1. Ga2AlAs3 [P3m1], (11-20) surface, 10.2 Å film: HSE06@PBE calculated smallest direct gap 1.759 eV
2. CsRbCl2(110) surface [P4/mmm], thickness t = 10.1 Å: HSE06@PBE calculated smallest direct gap 5.817 eV
3. 3R-MoS2 [R3m], sheet, 2 layers: LDA (VWN) calculated smallest direct gap 1.695 eV
4. rutile SnO2(101) surface, thickness t = 10.8 Å: r2SCAN+D3(BJ) calculated smallest direct gap 1.338 eV [expt.: bulk SnO2 (tetragonal, P42/mnm): band gap = 3.6 eV]
5. alpha-alane (AlH3), (11-20) slab, thickness t = 6.6 Å: DFT-HSE06 calculated smallest direct gap 3.890 eV [expt.: bulk AlH3 (R-3c): optical gap = 3.72 eV (powder, UV-vis diffuse reflectance absorption edge)]
6. PbSn2O3 [P21/m], isolated sheet, 1L: HSE06@PBE calculated smallest direct gap 3.574 eV
7. low quartz (SiO2): HSEsol calculated smallest direct gap 7.777 eV [expt.: SiO2 (P42/mnm): optical gap = 8.75 eV (single crystal, 290 K, optical absorption threshold)]
8. Nb2O5(010) surface [Pmmn], thickness t = 6.4 Å: r2SCAN+rVV10 calculated smallest direct gap 3.247 eV [expt.: bulk Nb2O5 (orthorhombic, Pbam): band gap = 3.5 eV]